HSE06 predicts that BaNb$_2$O$_6$ (#55) has a volume of 13.8 Å³/atom. Experiment gives BaNb2O6 (P21/c) a volume of 13.86 Å³/atom (diffraction). HSE06 predicts that chalcopyrite CuInS2 (I-42d) (-1% biaxial strain in the (100) plane) has a volume of 21.4 Å³/atom. Experimentally, unstrained CuInS2 (I-42d) has a volume of 21.20 Å³/atom (diffraction). PBEsol gives MnTiF$_6$ (#225) (under uniaxial strain of +1% in the [111] direction) a volume of 15.4 Å³/atom. PET-MAD-S 1.6 (machine-learned potential) predicts that KSrHgBi (F-43m) has a volume of 35.0 Å³/atom.